DFT results

According to DFT-PBEsol, LaAlO3 (P3m1) has a lowest optical phonon frequency at Γ (imaginary shown as negative) of 109.5 cm-1.

At the Stillinger-Weber (force field) level, wurtzite ZnSe (+3% (0001) biaxial strain, out-of-plane dimension fixed) shows an E_strained − E_unstrained of 19.22 meV per atom and a direction-averaged in-plane stress σip (positive for tension) of 4.490 GPa.

According to DFT-PBEsol, a sheet of SnO (+1.5% uniaxial strain along a shortest lattice vector) has an E_vac − E_CBM of 2.56 eV.

According to DFT-PBE, the Fe-Co-Pt-Ni compound FeCoPtNi (#47) (remark: doubtful) has an avg. Fermi velocity vF of 3.521 10⁵ m/s.

According to DFT-PBE, CoSc3BC3 (#8) (uniaxial strain ∥ [100]: +1.5%, transverse dimensions constant) has a computed band gap of 0.00 eV.

According to DFT-PBEsol, Al2B2N3Sb (#38) (P = 6 GPa) has an atomic volume of 13.2 Å³ per atom.

According to DFT-r2SCAN, HfGe2Si3N8 (#5) (biaxial ε∥ = -2%, (001) plane) has an E_strained − E_unstrained of 12.14 meV per atom and a direction-averaged in-plane stress σip (positive for tension) of -8.833 GPa.

According to SevenNet-l3i5 (machine-learned potential), titanium gallium oxide (Ti3GaO6) (#146) has a B0 of 187 GPa.

According to SevenNet-0 (machine-learned potential), cubic Laves phase Co2Ti (ε_[001] = -3%, uniaxial) has an atomic volume of 12.2 Å³ per atom. As measured, unstrained Co2Ti (Fd-3m) has a volume of 12.55 Å³/atom (diffraction).

At the PBE+U level, Gd2AuGa6Si4 (R-3m) shows an atomic volume of 20.6 Å³ per atom.

According to EAM (force field), Au2Pb (Fd-3m) (+1.6% biaxial strain in the (001) plane, other dimensions held) (remark: without LO-TO splitting) has a highest optical phonon frequency at Γ of 113 cm-1.

At the DFT-PBEsol level, anatase-type ZrO2 (#141) shows an atomic volume of 14.2 Å³ per atom. Experimentally, ZrO2 (P21/c) has a volume of 11.74 Å³/atom (diffraction).